Computed values

Q: What does HSE06 give for Li3AgAu2At6 in P31m, no. 157?
A: The ρ is 6.642 g/cc, the mean nearest-neighbor separation is 2.879 Å, the length of lattice vector a is 8.220 Å, the c lattice constant is 7.616 Å, the average nearest-neighbor distance around Ag (CN = 4) is 2.943 Å and the average nearest-neighbor distance around Au (CN = 4) is 2.893 Å.

Q: What does r2SCAN give for Sc2RhZn in P4/mmm, no. 123?
A: The ρ is 6.135 g/cc, the mean nearest-neighbor separation is 2.815 Å, the length of lattice vector a is 3.229 Å, the c lattice constant is 6.703 Å and the average Rh-site bond length (8 nearest neighbors) is 2.797 Å.

Q: What does PET-OMat-S (machine-learned potential) give for Mg2Zn2Se3S in C2?
A: The cell volume per atom is 24.3 Å3/atom.

Q: What does PBEsol give for SiO2 in I4/m (remark: without LO-TO splitting)?
A: The highest-frequency Γ mode without LO–TO splitting is 957 cm-1.
As measured, SiO2 (P42/mnm) has a highest zone-centre phonon of 966.2 cm⁻¹ (Raman).